Computed values

- ordered BaSe0.25Te0.75 (Pmmm, No. 47), -2.4% biaxial strain parallel to (001): r²SCAN+D4 (remark: without LO-TO splitting) top optical phonon 130 cm-1
- AgInCl4 (I-4, No. 82), under 3 GPa: DFT-r2SCAN (remark: without LO-TO splitting) top optical phonon 326 cm-1
- GaAlB2N4 (Pm): SevenNet-0 (machine-learned potential) (remark: without LO-TO splitting) top optical phonon 949 cm-1
- ordered Ta0.5Nb0.5Mo4 (Cmmm, No. 65), +2% biaxial strain parallel to (001): DFT-r2SCAN (remark: without LO-TO splitting) top optical phonon 260 cm-1
- ZnHg5Se2Te4 (Cm, No. 8), under 2 GPa: Stillinger-Weber (force field) (remark: without LO-TO splitting) top optical phonon 297 cm-1
- WReS4 (P-6m2, No. 187): rVV10 (remark: without LO-TO splitting) top optical phonon 405 cm-1
- BeCdSeTe (Pmm2, No. 25), +1.5% biaxial strain parallel to (100): DFT-HSE06 (remark: without LO-TO splitting) top optical phonon 461 cm-1
- MgHgO2 (Pmmn): DFT-PBEsol (remark: without LO-TO splitting) top optical phonon 576 cm-1
- Ca2Sc2O5 (P4/mmm, No. 123): BLYP (remark: without LO-TO splitting) top optical phonon 750 cm-1
- AgCuSn2 (P4/mmm): PET-MAD-S 1.6 (machine-learned potential) (remark: without LO-TO splitting) top optical phonon 118 cm-1
- Bi4As2Se3O (Cm, No. 8): MACE-MPA-0 (machine-learned potential) (remark: without LO-TO splitting) top optical phonon 483 cm-1
- Ca8SnGeP2 (I4/mmm, No. 139), under 2 GPa: DFT-HSE06 (remark: without LO-TO splitting) top optical phonon 235 cm-1
- Ge5Se4Te (Immm): PET-OMat-S (machine-learned potential) (remark: without LO-TO splitting) top optical phonon 163 cm-1
- V8Ir (I4/mmm, No. 139): MACE-MPA-0 (machine-learned potential) (remark: without LO-TO splitting) top optical phonon 287 cm-1
- Cd2GeSiAs4 (I-4, No. 82), under 1.5 GPa: SG4 (remark: without LO-TO splitting) top optical phonon 388 cm-1
- ZrNi2Si2 (I4/mmm), -1.5% biaxial strain in the (110) plane: DFT-HSE06 (remark: without LO-TO splitting) top optical phonon 504 cm-1
- Ti2TaVGe2 (P-4m2, No. 115), with the lattice vectors of Ti2ZrVGe2: DFT-r2SCAN (remark: without LO-TO splitting) top optical phonon 292 cm-1
- Al4N3P (P3m1, No. 156), under 6 GPa: DFT-r2SCAN (remark: without LO-TO splitting) top optical phonon 806 cm-1
- BaFeRhP2 (I-4m2, No. 119), +1% strain along the [001] axis, no transverse cell relaxation: DFT-HSE06 (remark: without LO-TO splitting) top optical phonon 410 cm-1
- rhombohedral barium bismuthate, +1.5% biaxial strain parallel to (11-20): PET-MAD-S 1.6 (machine-learned potential) (remark: doubtful: the cells may differ in a second way, such as a distortion that only some of them made, so their differences needn't come from the stated change; without LO-TO splitting) top optical phonon 527 cm-1; vs experiment: unstrained BaBiO3 (breathing-distorted perovskite, C2/m): highest zone-centre phonon 565 cm⁻¹ (Raman scattering)
- ordered NbAs0.25P0.75 (C2, No. 5), +1.5% biaxial strain parallel to (001), zero out-of-plane strain: DFT-r2SCAN (remark: without LO-TO splitting) top optical phonon 373 cm-1
- iron monoboride (Cmcm, No. 63): vdW-DF2 (remark: without LO-TO splitting) top optical phonon 721 cm-1
- ordered CdGa0.5Al0.5 (C2/m, No. 12): DFT-PBEsol (remark: without LO-TO splitting) top optical phonon 202 cm-1
- Na2N3I (P4/mbm, No. 127): SevenNet-l3i5 (machine-learned potential) (remark: without LO-TO splitting) top optical phonon 2205 cm-1
- Ta2Pd (P4/nmm, No. 129): DFT-HSE06 (remark: without LO-TO splitting) top optical phonon 197 cm-1
- AlPS4 (I-4): PET-OMat-S (machine-learned potential) (remark: without LO-TO splitting) top optical phonon 524 cm-1
- SrCoF6 (R-3m, No. 166): PET-OMat-S (machine-learned potential) (remark: without LO-TO splitting) top optical phonon 581 cm-1
- MgCuZn2 (I4/mmm, No. 139): BEEF-vdW (remark: without LO-TO splitting) top optical phonon 271 cm-1
- NaCaAt3 (P63/mmc): DFT-PBEsol (remark: without LO-TO splitting) top optical phonon 232 cm-1
- Ti4RhIn (P4/mmm, No. 123): DFT-HSE06 (remark: doubtful: it relaxed to a cell whose proportions differ from the given one's by over 8%; without LO-TO splitting) top optical phonon 348 cm-1
- ordered Sn0.5Ge0.5 (Pmna, No. 53), +2% strain along the [010] axis, no transverse cell relaxation: DFT-PBEsol (remark: without LO-TO splitting) top optical phonon 254 cm-1
- Sc2Cu3Zn (P-3m1, No. 164): DFT-HSE06 (remark: without LO-TO splitting) top optical phonon 244 cm-1